Formula  Symmetry  System  observed  Functional  Remark  Maximum zone-center phonon frequency (no LO-TO splitting) [cm⁻¹]
triclinic CsSiS₃  #2  +0.75% uniaxial strain along [100]  -  GGA-PBEsol  without LO-TO splitting  548
Ca3AsBr3  Pm-3m  -  -  r²SCAN  without LO-TO splitting  196
trigonal Mg₂In₂S₂Se₃  #164  -  -  rVV10  without LO-TO splitting  362
AgAlO2  P63/mmc  -  AgAlO2 (3-layer polytype, R-3m): highest zone-centre phonon = 711 cm⁻¹ (powder, Raman)  r²SCAN  without LO-TO splitting  807
tetragonal K₂RuClBr₅  #107  -  -  PET-OMat-S (machine-learned potential)  without LO-TO splitting  291
hexagonal F  #176  -  -  rVV10  without LO-TO splitting  950
MgPtCuSn  F-43m  -  -  r²SCAN  without LO-TO splitting  250
tetragonal Sn-Cu-In compound Sn₂CuIn  #123  on the lattice of Ag2CuIn  -  r²SCAN  without LO-TO splitting  235
rhombohedral InGa₆N₅As₂  #160  -  -  PET-MAD-S 1.6 (machine-learned potential)  without LO-TO splitting  718
tetragonal cesium gold bromide (Cs₃AuBr₂)  #139  -  -  r²SCAN  without LO-TO splitting  76
tetragonal AgSbF₄  #123  -  -  PBEsol+D4  without LO-TO splitting  367
orthorhombic Re-Rh compound ReRh₂  #63  at 2.5 GPa  -  GGA-PBEsol  without LO-TO splitting  268
Mn3Ge  I4/mmm  +1% biaxial strain in the (100) plane, other dimensions held  -  GGA-PBEsol  not the ground state; without LO-TO splitting  307
tetragonal manganese silicide (MnSi₂)  #123  -  -  PET-OMat-S (machine-learned potential)  without LO-TO splitting  492
trigonal mercury zinc telluride (HgZn₂Te₃)  #156  -  -  GGA-PBEsol  without LO-TO splitting  185
Co3InN  Pm-3m  on the lattice of Co3PdN  -  BEEF-vdW  without LO-TO splitting  535